formula	space group	system	theory	remark	result	experimental value
ZrOs2	P6_3/mmc	-2.4% biaxial strain in the (0001) plane	DFT-r2SCAN	-	mean density of states in a window of roughly ±0.4 eV centred on E_F 0.775 states/eV per atom; strain energy 31.08 meV atom⁻¹; average in-plane stress (tensile positive) -12.74 GPa	-
Nb2C	Fd-3m	-	DFT-PBEsol	-	mean density of states in a window of roughly ±0.4 eV centred on E_F 0.723 states/eV per atom	-
InGa5N4As2	Cm	-3% uniaxial strain along [010]	DFT-PBEsol	-	mean density of states in a window of roughly ±0.4 eV centred on E_F 0.086 states/eV per atom; strain energy 7.143 meV atom⁻¹; uniaxial normal stress (compression negative) -4.778 GPa	-
Pt4GeSi3	P2_1	-	SCAN	-	mean density of states in a window of roughly ±0.4 eV centred on E_F 0.256 states/eV per atom	-
W3MoB8	P3m1	+2.25% shear strain between [11-20] and [1-100]	DFT-PBE	-	mean density of states in a window of roughly ±0.4 eV centred on E_F 0.284 states/eV per atom; strain energy 3.295 meV atom⁻¹; shear stress 5.109 GPa	-
NbMo2TaS8	P-6m2	-	TPSS	doubtful	mean density of states in a window of roughly ±0.4 eV centred on E_F 0.338 states/eV per atom	-
SnSi3	P3m1	+4.5% shear strain between [11-20] and [0001]	optB88-vdW	-	mean density of states in a window of roughly ±0.4 eV centred on E_F 0.166 states/eV per atom	-
Mg5In2	C2/m	+3% biaxial strain in the (100) plane	DFT-PBEsol	-	mean density of states in a window of roughly ±0.4 eV centred on E_F 0.373 states/eV per atom; average in-plane stress (tensile positive) 1.911 GPa	-
In2AlB3N6	P3m1	-	DFT (LDA)	-	mean density of states in a window of roughly ±0.4 eV centred on E_F 0.368 states/eV per atom	-
W3ReS6Se2	P3m1	-	DFT-PBE	-	mean density of states in a window of roughly ±0.4 eV centred on E_F 0.207 states/eV per atom	-
IrCo	R-3m	-0.8% biaxial strain in the (0001) plane	DFT-PBE	-	mean density of states in a window of roughly ±0.4 eV centred on E_F 1.246 states/eV per atom; largest local spin magnetic moment μ_spin 1.474 μB	-
L10 PtFe	P4/mmm	-	WC	not the ground state	mean density of states in a window of roughly ±0.4 eV centred on E_F 0.997 states/eV per atom; largest local spin magnetic moment μ_spin 2.970 μB	ordered moment 2.8 μB (for Fe, by neutron diffraction, on a bulk sample)
TiSSe	P-6m2	P-6m2 order with 0% unlike pairs	DFT-PBEsol	-	mean density of states in a window of roughly ±0.4 eV centred on E_F 0.420 states/eV per atom	-
WMo2N3	P-3m1	-3% uniaxial strain along [1-100]	AM05	-	mean density of states in a window of roughly ±0.4 eV centred on E_F 0.457 states/eV per atom	-
cementite (Fe3C)	-	-	DFT-r2SCAN	-	mean density of states in a window of roughly ±0.4 eV centred on E_F 0.613 states/eV per atom; spin polarization around the Fermi energy -45.19 %; largest local spin magnetic moment μ_spin 2.417 μB	-
VHf2NbO8	Cmm2	-	DFT-PBEsol	-	mean density of states in a window of roughly ±0.4 eV centred on E_F 0.323 states/eV per atom; spin polarization around the Fermi energy 96.47 %; largest local spin magnetic moment μ_spin 1.368 μB	-
Fe8CuNi3	P-3m1	-	DFT-PBEsol	-	mean density of states in a window of roughly ±0.4 eV centred on E_F 1.126 states/eV per atom; spin polarization around the Fermi energy -32.14 %; largest local spin magnetic moment μ_spin 2.460 μB	-
SrHfZn6Ge3	P-6	+1.6% biaxial strain in the (0001) plane, other dimensions held	DFT-PBEsol	-	mean density of states in a window of roughly ±0.4 eV centred on E_F 0.283 states/eV per atom; strain energy 5.260 meV atom⁻¹; average in-plane stress (tensile positive) 2.908 GPa	-
MnSe2	Pa-3	+3% biaxial strain in the (001) plane	DFT-PBEsol	not the ground state	mean density of states in a window of roughly ±0.4 eV centred on E_F 0.792 states/eV per atom; spin polarization around the Fermi energy -75.94 %; largest local spin magnetic moment μ_spin 1.174 μB; average in-plane stress (tensile positive) 8.315 GPa	unstrained MnSe2 (cubic, Pa-3): ordered moment 5 μB (for Mn, 4.2 K)
VCo2PtSi2	P2_1/m	-	DFT-PBE	-	mean density of states in a window of roughly ±0.4 eV centred on E_F 0.870 states/eV per atom	-
Pt2Ni6GeSi7	Pm	-3% biaxial strain in the (001) plane	DFT-PBEsol	-	mean density of states in a window of roughly ±0.4 eV centred on E_F 0.342 states/eV per atom	-
Ti3VO8	P-4m2	at 2.5 GPa	RPBE	-	mean density of states in a window of roughly ±0.4 eV centred on E_F 0.236 states/eV per atom; spin polarization around the Fermi energy 93.10 %; largest local spin magnetic moment μ_spin 0.969 μB	-
TiPtSi	Pnma	on the lattice of ZrPtSi	AM05	-	mean density of states in a window of roughly ±0.4 eV centred on E_F 0.545 states/eV per atom	-
CoGa3	P42/mnm	-0.5% uniaxial strain along [001]	DFT-PBE	doubtful: the average over energy may be far from the value at the Fermi level itself, and can even change the other way	mean density of states in a window of roughly ±0.4 eV centred on E_F 0.385 states/eV per atom	-